Calculated properties

compound, space group, system, experimental value, method, remark, computed bandgap energy [eV]
In₃LiP₂Te₂, No. 115, -, -, HSEsol, -, 1.52
Co₂Fe₉Y₃B₄, No. 191, -, -, DFT-r2SCAN, -, 0.00
CsErO(OH)2, Cmc21, -, -, DFT-HSE06, 4f levels left out, 5.18
TiScLiO₄, No. 26, -, -, DFT-HSE06, -, 4.59
NaMoSi2O6, C2/c, -, -, DFT-HSE06, -, 3.97
B4O5S, C2, -, -, DFT-PBE, -, 5.12
iron aluminate (FeAl₂O₄), No. 141, -, -, r2SCAN+rVV10, -, 0.68
fluorite-type ytterbium(II) fluoride, -, NSP calculation, -, PBE0, -, 2.69
FeV₄Ge₃, No. 140, -, -, DFT-r2SCAN, -, 0.00
rubidium tetrafluoroborate (RbBF₄), No. 82, -, -, DFT-HSE06, -, 9.85
KLiBeF4, P31c, -, -, DD-r2SCANH, -, 13.63
barium metatantalate (BaTa₂O₆), No. 55, -, BaTa2O6 (orthorhombic): band gap 4.1 eV, DFT-HSE06, -, 4.47
ScKCs₂Cl₆, No. 146, -, -, r2SCAN+rVV10, -, 4.59
thallium indium disulfide (TlInS₂), No. 119, start: r²SCAN, "TlInS2 (layered, C2/c): band gap 2.28 eV (fundamental absorption edge)", GW (G₀W₀@r2SCAN), -, 2.43
CdTl₃SbO₄, No. 2, -, -, DFT-HSE06, -, 1.44
samarium nitride (SmN), No. 186, -, "SmN (Fm-3m): optical gap 1.3 eV (give or take 0.1, at an unstated temperature, by optical reflection and transmission, on a polycrystalline film)", DFT-PBE, 4f levels left out, 1.43
YSiTe3, R-3, start: HSE06, -, GW (G₀W₀@HSE06), -, 2.12
Al₃LuSbSe₅, No. 162, -, -, DFT-HSE06, -, 1.59
U₄BN₃, No. 166, -, -, DFT-r2SCAN, -, 0.00
In₃Na₃Te₂Se₄, No. 160, -, -, DFT-r2SCAN, -, 0.39
LaSbO₃, No. 14, -, -, DFT-r2SCAN, -, 3.23
ReNiO₄, No. 14, -, -, r2SCAN+U, -, 0.00
AuCeGe, No. 186, -, -, DFT-r2SCAN, -, 0.00
RbBiS2, R-3m, -, "band gap 1.36 eV (300 K, thermal gap)", DFT (LDA), -, 1.30